{"formula": "monoclinic AlGaIn2Sb4", "sg": "Cm, no. 8", "xc": "PET-OMAD-S (machine-learned potential)", "heat of formation [eV/atom]": -0.08}
{"formula": "tetragonal InScYN3", "sg": "I4mm, no. 107", "xc": "revTPSS", "remark": "doubtful", "CBM effective mass [m0]": 0.29}
{"formula": "HfTi3O8", "sg": "Amm2", "case": "F substituting for O (site 5 of 6), 12.5% F", "xc": "LAK", "computed maximum bandgap in the neighbourhood of the Fermi energy [eV]": 3.090, "computed HOMO-LUMO energy gap ΔEHL [eV]": 0.015}
{"formula": "tetragonal NbScSrBaO6", "sg": "P4/nmm, no. 129", "xc": "revPBE", "remark": "doubtful: it includes the strain energy of another functional's geometry", "excess enthalpy over a mechanical mixture of P4/mmm Ba2ScNbO6 and P4/mmm Sr2ScNbO6 [meV atom⁻¹]": 3.605}
{"formula": "tetragonal Al2CdS4", "sg": "I41/amd, no. 141", "case": "In_Al center, 1 in 8", "xc": "rSCAN", "remark": "doubtful: it includes the strain energy of another functional's geometry", "ΔE_sub [eV]": 1.37}
{"formula": "antiperovskite PbCa3O", "sg": "Pm-3m, no. 221", "xc": "GGA-PBE", "calculated density [g/cc]": 4.913, "mean nearest-neighbour distance [angstrom]": 2.641, "unit-cell parameter a [angstrom]": 4.878, "avg. distance from Ca to its 2 NNs [angstrom]": 2.439, "measured": "a = 4.847 Å (antiperovskite)"}
{"formula": "monoclinic FeLa2O2S2", "sg": "C2/m, no. 12", "xc": "GGA-PBEsol", "remark": "doubtful: the gap is so narrow that the bands may be inverted", "CBM effective mass [m0]": 1.38}
{"formula": "(0 0 1)-oriented rutile-type VF2 surface", "case": "6.6 Å film", "xc": "LDA+U", "ionization energy [eV]": 3.32}
{"formula": "monoclinic ordered SnS1.5Se0.5", "sg": "Cm, no. 8", "case": "atomically thin sheet, 3 layers", "xc": "r2SCAN+D3(BJ)", "remark": "doubtful", "CBM effective mass [m0]": 0.38}
{"formula": "monoclinic InSc5N6", "sg": "C2/m, no. 12", "xc": "GGA-PBEsol", "CBM effective mass [m0]": 0.26}
{"formula": "trigonal Pt4SSe4Te3", "sg": "P3m1, no. 156", "case": "v_Pt^{×} center (next to 6 Te), 36-atom cell", "xc": "LDA", "electronic DOS in a window of about ±0.4 eV centered on the Fermi energy [states/eV per atom]": 0.367}
{"formula": "(11-20)-oriented rhombohedral CuCo surface", "sg": "R-3m, no. 166", "case": "8.6 Å film", "xc": "LDA", "remark": "doubtful: it includes the strain energy of another functional's geometry", "γ_surf [J/m^2]": 2.58}
{"formula": "orthorhombic HfSiO4", "sg": "Cmmm, no. 65", "xc": "GGA-PBE", "heat of formation [eV/atom]": -2.89, "measured": "HfSiO4 (I41/amd): formation enthalpy = -2050 kJ/mol (powder, 298 K, drop solution calorimetry)"}
{"formula": "(1 1 0)-oriented fluorite CdF2 surface", "sg": "Fm-3m, no. 225", "case": "11.2 Å film", "xc": "optB86b-vdW", "ionization energy [eV]": 7.43, "measured": "CdF2 (Fm-3m): ionisation energy = 11.7 eV (photoemission threshold, Ar-sputtered and annealed surface, UPS)"}
{"formula": "wurtzite AlSb", "sg": "P63mc", "xc": "GGA-PBEsol", "computed direct gap Eg,dir [eV]": 0.959, "measured": "AlSb (F-43m): smallest direct gap = 2.22 eV (single crystal, 300 K, p-type, electroreflectance)"}
{"formula": "tetragonal ordered Ge0.8Si0.2", "sg": "I-4m2, no. 119", "case": "Bi_Ge center (site 1 of 5), 1 in 40", "xc": "MS2", "computed maximum bandgap in the neighbourhood of the Fermi energy [eV]": 0.573, "computed HOMO-LUMO energy gap ΔEHL [eV]": 0.000, "measured": "undoped Ge0.8Si0.2 (alloy, Fd-3m): band gap = 0.86 eV (single crystal)"}